Calculated properties

Experiment gives BaHo2CuO5 (Pnma) a = 12.182, b = 5.663, c = 7.134 Å (diffraction, on the paper's own axes). According to r²SCANh, Ho-211 (BaHo2CuO5) has a lattice constant a of 12.073 Å, a lattice constant b of 5.623 Å and a lattice constant c of 7.094 Å.

As measured, SmFeO3 (Pnma) has a = 5.591, b = 7.711, c = 5.402 Å (295 K, powder XRD, on the paper's own axes). At the vdW-DF3-opt2 level, orthoferrite SmFeO3 shows a lattice constant a of 5.662 Å, a lattice constant b of 7.644 Å and a lattice constant c of 5.345 Å.

When CaMoO4 (I41/a) is measured, a = 5.23, c = 11.44 Å. According to optB88-vdW, scheelite-type calcium molybdate in #88 has a lattice constant a of 5.238 Å and a lattice constant c of 11.417 Å.

As measured, ScPt (Pm-3m) has a = 3.27 Å (CsCl type). According to optB86b-vdW, B2 ScPt in #221 has a lattice constant a of 3.277 Å.

Measurements on PbTaSe2 (P-6m2) find a = 3.447, c = 9.353 Å (295 K, powder X-ray diffraction). According to HSE06 hybrid DFT, PbTaSe2 in P-6m2 has a lattice constant a of 3.450 Å and a lattice constant c of 9.409 Å.

Measurements on Os2Si3 (Pbcn) find a = 11.094, b = 8.927, c = 5.551 Å (diffraction, on the paper's own axes). According to BEEF-vdW, orthorhombic osmium sesquisilicide (Os2Si3) in #60 has a lattice constant a of 11.226 Å, a lattice constant b of 9.022 Å and a lattice constant c of 5.620 Å.

Measurements on Ni2MnIn (Fm-3m) find a = 6.069 Å (L21, 298 K). At the BLYP level, L21 Ni2MnIn shows a lattice constant a of 6.163 Å.

In experiments on EuIr2Si2 (I4/mmm), a = 4.084, c = 10.111 Å (300 K, synchrotron powder diffraction). According to r2SCAN meta-GGA, EuIr2Si2 in I4/mmm has a lattice constant a of 4.100 Å and a lattice constant c of 10.156 Å.

In the lab, Tb3Fe5O12 (Ia-3d) shows a = 12.434 Å (garnet, 290 K, neutron powder diffraction). According to optB88-vdW, cubic terbium iron garnet (Tb3Fe5O12) in #230 has a lattice constant a of 12.395 Å.

At the r2SCAN meta-GGA level, triclinic Pb2V2O5(SeO3)2 in #2 shows a lattice constant a of 6.864 Å, a lattice constant b of 7.191 Å, a lattice constant c of 9.865 Å, a cell angle α of 96.62 degrees, a cell angle β of 93.55 degrees and a cell angle γ of 95.54 degrees.

Experiment gives NdN (Fm-3m) a = 5.15 Å (NaCl type). According to vdW-DF-cx, cubic neodymium nitride (NdN) in #225 has a lattice constant a of 5.120 Å.

Experimentally, Cd (P63/mmc) has a = 2.979, c = 5.617 Å (hexagonal close-packed). At the vdW-DF3-opt2 level, hcp cadmium shows a lattice constant a of 2.970 Å and a lattice constant c of 5.702 Å.

In the lab, LuIr2 (Fd-3m) shows a = 7.443 Å (C15). At the HSE06 hybrid DFT level, C15 LuIr2 shows a lattice constant a of 7.457 Å.

Experimentally, GaAs (F-43m) has a = 5.653 Å (cubic). At the DFT (PBE) level, gallium arsenide (GaAs) shows a lattice constant a of 5.744 Å.

Measurements on Be2C (Fm-3m) find a = 4.34 Å (CaF2 type). At the OFR2 level, Be2C in Fm-3m shows a lattice constant a of 4.345 Å.

In experiments on CuH (P63mc), a = 2.893, c = 4.614 Å (wurtzite). According to r2SCAN meta-GGA, CuH in P63mc has a lattice constant a of 2.828 Å and a lattice constant c of 4.532 Å.